Sb2SeTe2 (Pnma), neutral Sb-on-Se antisite, 40-atom cell, from the pure elements
functional: PET-OMat-S (machine-learned potential)
remark: doubtful: it relaxed to a cell whose proportions differ from the given one's by over 8%
formation energy E_f: 1.18 eV

Li2MnBr4 (Cmmm), cadmium substitutional on lithium (Cd_Li), 1 out of 8
functional: r2SCAN
remark: doubtful
net spin magnetisation per cell: 19 Bohr magnetons

Ti5Ru4Ga (110) (P4/mmm), thickness t = 6.5 Å
functional: LDA
work function Φ: 4.47 eV

NbRu3Co2Al4 (P4mm), (110) surface, 8.5 Å film
functional: PBEsol
average nearest-neighbour interatomic distance: 2.493 Å
z_max − z_min of the slab's atomic positions: 6.692 Å
closest atom–atom distance: 2.386 Å

ErPt (Pnma)
functional: HSEsol
average DOS within approximately ±0.2 eV of the Fermi level: 0.477 states/eV per atom
degree of spin polarisation around EF: 4.66 %
largest local spin magnetic moment μ_spin: 3.034 Bohr magnetons
measured: ordered moment 8.1 μB (polycrystal, for Er, 4.2 K, neutron diffraction)

α-caesium tetraiodocadmate, indium substitutional on cadmium (In_Cd), 1 out of 4
functional: PBEsol
substitution energy E_sub: 1.01 eV

Pt5AgZn6 (010) (Cmmm), thickness t = 18.0 Å
functional: PBEsol
surface energy γ: 1.79 J m⁻²

Mg3Ag4Al (I4/mmm), calcium substitutional on magnesium (Ca_Mg) (14-fold site), 1 out of 15
functional: PBEsol
substitution energy E_sub: 0.38 eV

HfZr2Fe6Al3 (Immm)
functional: MACE-MPA-0 (machine-learned potential)
average volume per atom: 14.0 Å^3/atom

TaPtAl (F-43m)
functional: r2SCAN+SOC
average volume per atom: 18.3 Å^3/atom

MgPtAs (F-43m), neutral Mg-on-Pt antisite, 48-atom cell, from the pure elements
functional: PBEsol+SOC
remark: doubtful: it includes the strain energy of another functional's geometry
formation energy E_f: 1.10 eV

InAlS3, Se substituting for S (site 1 of 3) in a sheet, 1 in 24
functional: SCAN
ionization potential (IP): 7.09 eV

Pt3Ni (Pmmm), (110) surface, 4.4 Å film
functional: PBEsol+SOC
computed VBM–CBM gap: 0.00 eV

RuCo2Ni2 (100) (C2/m), thickness t = 3.6 Å
functional: AM05
average DOS within approximately ±0.2 eV of the Fermi level: 1.563 states/eV per atom
degree of spin polarisation around EF: -49.17 %
largest local spin magnetic moment μ_spin: 1.618 Bohr magnetons

LiZnCl3, neutral Li vacancy in a sheet, 40-atom cell
functional: PBEsol
net spin magnetisation per cell: 0.995 Bohr magnetons
largest local spin magnetic moment μ_spin: 0.155 Bohr magnetons

WCr4 (I4/m), (110) surface, 9.2 Å film
functional: r2SCAN
work function Φ: 3.86 eV

Co2ZrSi2 (I4/mmm), tungsten substitutional on zirconium (W_Zr), 1 out of 5
functional: r2SCAN
substitution energy E_sub: 3.48 eV

HfCoAl2 (Cmcm)
functional: LDA
remark: doubtful: it includes the strain energy of another functional's geometry
E_form: -0.58 eV per atom

ScRh3B (Pm-3m), neutral rhodium self-interstitial (Rh_i), 35 atoms per supercell
functional: HISS
average DOS within approximately ±0.4 eV of the Fermi level: 0.372 states/eV per atom

Ca2Ta2O7 (Fd-3m), P substituting for O (next to 2 Ta), 1 in 28
functional: HSE06
substitution energy E_sub: 8.32 eV

ordered Hf0.6Ti0.4Se1.8Te0.2 (P3m1), tantalum substitutional on hafnium (Ta_Hf) (site 1 of 3), 1 out of 9
functional: r2SCAN+D3(BJ)
average DOS within approximately ±0.4 eV of the Fermi level: 0.272 states/eV per atom

LiC2HO2 (P-1)
functional: GW (G₀W₀@r2SCAN)
computed max. energy gap near EF: 6.356 eV
computed electronic gap between occupied and empty levels: 6.356 eV

Pd3NiSb8 (0001) (R-3), thickness t = 11.1 Å
functional: SevenNet-0 (machine-learned potential)
surface energy γ: 0.45 J m⁻²

Ir3Pt (100) (I4/mmm), thickness t = 3.8 Å
functional: r2SCAN+SOC
work function Φ: 5.68 eV